Simulation summary

the Ta-Pt-Ni compound TaPt2Ni (I4/mmm) was studied in rev-vdW-DF2, where its cell volume per atom equals 15 Å³/atom.
ZrSi4C5 (R3m) was studied in PET-OMat-S (machine-learned potential), where its cell volume per atom equals 12 Å³/atom.
BC2V6 (R-3) (-0.5% biaxial strain in the (0001) plane) was studied in SevenNet-0 (machine-learned potential), where its cell volume per atom equals 11 Å³/atom.
LiNO3 (R-3c) (+1% uniaxial strain along [1-100]) was studied in DFT-PBEsol, where its cell volume per atom equals 10 Å³/atom.
VNbCN (C2/m) (at 9 GPa) was studied in DFT-PBEsol, where its cell volume per atom equals 10 Å³/atom.
Within PET-MAD-S 1.6 (machine-learned potential), Cu4SnPbS4Se2 (Cm) is found to have a cell volume per atom of 22 Å³/atom.
Mg3Y3RhAgCu (P-6) was studied in PET-MAD-S 1.6 (machine-learned potential), where its cell volume per atom equals 22 Å³/atom.
Within DFT-HSE06, Be3Zn3S4Te2 (P3m1) is found to have a cell volume per atom of 20 Å³/atom.
Within DFT-PBEsol, 36H-SiC (+1% biaxial strain in the (0001) plane) is found to have a cell volume per atom of 11 Å³/atom. Experiment gives unstrained SiC (P3m1) a volume of 10.33 Å³/atom (diffraction).
Within SOGGA, HfNbCSb (P-3m1) is found to have a cell volume per atom of 16 Å³/atom.
La4GeSi3 (Pmm2) (-1.5% biaxial strain in the (001) plane) was studied in HISS, where its cell volume per atom equals 25 Å³/atom.
K3NbSe2Te2 (Fmm2) was studied in r2SCAN+rVV10+SOC, where its cell volume per atom equals 35 Å³/atom.
Within MACE-MPA-0 (machine-learned potential), LaAlAs2O6 (R-3) is found to have a cell volume per atom of 13 Å³/atom.
cesium zinc silicide (Cs2ZnSi) (Cmcm) was studied in BEEF-vdW, where its cell volume per atom equals 40 Å³/atom.
Within PET-OMat-S (machine-learned potential), AlB2-type TaB2 is found to have a cell volume per atom of 9 Å³/atom. When TaB2 (P6/mmm) is measured, the volume is 8.93 Å³/atom (diffraction).
Within DFT-r2SCAN, Cu4CdHgSn2Te8 (Amm2) (at 2 GPa) is found to have a cell volume per atom of 29 Å³/atom.